DFT results

CaMoTe2Cl (I-4m2, tetragonal) by PET-OMat-S (machine-learned potential) (remark: doubtful: it relaxed to a cell whose proportions differ from the given one's by over 8%) => VRH shear modulus G 7.62 GPa, polycrystalline Young's modulus (Hill) 20.93 GPa, elastic stiffness constant C11 27.39 GPa, elastic stiffness constant C12 17.77 GPa, elastic stiffness constant C13 29.48 GPa, elastic stiffness constant C33 91.39 GPa
scheelite thorium germanate, +1.5% biaxial strain in the (001) plane by GGA-PBEsol => lowest optical-branch frequency at the BZ center (negative for an imaginary mode) 111.9 cm-1, relative permittivity ε_r (electronic contribution, averaged over directions) 4.525, long-wavelength index of refraction (isotropic average) 2.127, birefringence (n_e − n_o) -0.010; vs experiment: unstrained ThGeO4 (I41/amd): refractive index = 1.954 (at 589 nm, along c, polarizing microscope)
In4Se3S (P3m1, trigonal) by r2SCAN+D3(BJ) => computed energy gap 0.94 eV
InGa2N3 (Cm, monoclinic), -1% biaxial strain in the (100) plane by GGA-PBE => maximum first-shell bond length around nitrogen 2.188 Å, strain perpendicular to the (100) plane 0.804 %
BaCaTiO4 (I4mm, tetragonal), +1.6% biaxial strain in the (100) plane by GGA-PBEsol => total energy per atom referenced to zero strain 4.120 meV/atom, mean in-plane normal stress in the tension-positive convention 3.052 GPa
Co4HfZrSi4 (C2/m, monoclinic), +1% uniaxial strain along [100] by MACE-MPA-0 (machine-learned potential) => mean atomic volume 13.6 Å3/atom
Cu3Au-type PtCu3 by MS2 => average DOS within approximately ±0.2 eV of the Fermi level 0.493 states/eV per atom
Lu3Ho2Ni2In4 (Pbam, orthorhombic) by GGA-PBE => unit-cell parameter a 7.869 Å, unit-cell edge length b 17.66 Å, length of lattice vector c 3.588 Å
β′-AgZn by PET-OMAD-S (machine-learned potential) => mean atomic volume 15.1 Å3/atom; vs experiment: volume = 15.72 Å³/atom (diffraction)
rock salt titanium carbide, at 8 GPa by LDA => computed energy gap 0.00 eV
zinc blende SiGe, +0.8% biaxial strain in the (001) plane by GW (G0W0@PBE) => computed direct gap E_g,dir 2.404 eV
Sr2ZrVO6 (P4/mmm) by GGA-PBE => computed energy gap 0.00 eV
ScTaPd6 (P4/mmm), +1.5% uniaxial strain along [001] by GGA-PBEsol => mean atomic volume 15.2 Å3/atom
indium(I) selenide (In2Se) (I4/mmm, tetragonal), on the lattice of Ag2Se by SevenNet-l3i5 (machine-learned potential) => lowest optical-branch frequency at the BZ center (negative for an imaginary mode) 117.9 cm-1
MoRe (Pm-3m) by PET-OMAD-S (machine-learned potential) => mean atomic volume 15.0 Å3/atom
InGaAlAs3 (P3m1, trigonal) by HSE03 => computed direct gap E_g,dir 0.828 eV
Ba2ScGaO4F2 (I4/mmm, tetragonal) by GGA-PBE (remark: doubtful: it includes the strain energy of another functional's geometry) => enthalpy of formation -2.94 eV/atom
Ti2RuAl (P4/mmm, tetragonal) by BLYP (remark: doubtful: it includes the strain energy of another functional's geometry) => enthalpy of formation -0.46 eV/atom
AlB3Sb4 (P-6m2, hexagonal) by PBE+D3(BJ) => mean atomic volume 21.1 Å3/atom
Sr2ScNbO6 (P4/mmm, tetragonal) by GGA-PBEsol (remark: doubtful: it includes the strain energy of another functional's geometry) => enthalpy of formation -3.18 eV/atom
Sn8Ge7C (F-43m, cubic) by GFN1-xTB (tight binding) (remark: without LO-TO splitting) => highest Γ-point phonon frequency 449 cm-1
LaPO4 (I41/amd) by GGA-PBEsol => ε(0) 10.3; vs experiment: LaPO4 (P21/c): static permittivity = 10.4 (polycrystal, microwave resonance)
bismuth oxyselenide (Bi2O2Se) (I4/mmm, tetragonal) by MACE-MPA-0 (machine-learned potential) => mean atomic volume 19.1 Å3/atom; vs experiment: volume = 18.49 Å³/atom (diffraction)
GdYbAl2O6 (P-3m1, trigonal) by HSE (remark: 4f moments left out) => total magnetic moment per atom 0.70 μB per atom